First-principles data

Within GGA-PBEsol, BiInCuCo3 (P3m1) is found to have a volume of 14.0 Å³ per atom. ordered HfZr0.25Ti0.75O (Cm) (biaxial ε∥ = +1.6%, (010) plane) was studied in GGA-PBEsol, where its volume equals 14.3 Å³ per atom. CoTa2 (I4/mcm) was studied in EAM (force field), where its volume equals 15.7 Å³ per atom. In experiments on CoTa2 (I4/mcm), the volume is 15.49 Å³/atom (diffraction). Ni2ZnLu2 (Immm) was studied in MACE-MPA-0 (machine-learned potential), where its volume equals 17.5 Å³ per atom. Within PET-OMat-S+D3(BJ) (machine-learned potential), AlNaSe2 (I-42d) (under uniaxial strain of -0.8% in the [110] direction) (remark: doubtful: it relaxed to a cell whose proportions differ from the given one's by over 8%) is found to have a volume of 25.1 Å³ per atom. As measured, unstrained AlNaSe2 (C2/c) has a volume of 24.88 Å³/atom (diffraction). Within GGA-PBEsol, ordered SrHf0.5Zr0.5P2 (P2/m) (ordering with P2/m symmetry, 46% of pairs unlike) is found to have a volume of 22.0 Å³ per atom. W2Zr5 (R-3m) was studied in GGA-PBEsol, where its volume equals 19.9 Å³ per atom. NiCoP (P4/nmm) (biaxial ε∥ = +3%, (100) plane) was studied in MACE-MPA-0 (machine-learned potential), where its volume equals 11.1 Å³ per atom. Within r²SCAN, PtRuV2 (Cmmm) is found to have a volume of 13.8 Å³ per atom. MnP-type zirconium monotelluride (at 1 gigapascals) was studied in MS-PBEl, where its volume equals 24.1 Å³ per atom. As measured, ZrTe (Pnma) at ambient pressure has a volume of 24.20 Å³/atom (293 K, diffraction). SrBr2 (strontium bromide) (P6_3/mmc) was studied in HSE, where its volume equals 30.5 Å³ per atom. In the lab, SrBr2 (P4/n) shows a volume of 32.08 Å³/atom (diffraction). Within EAM (force field), Al5PtNi2 (Imm2) is found to have a volume of 14.7 Å³ per atom.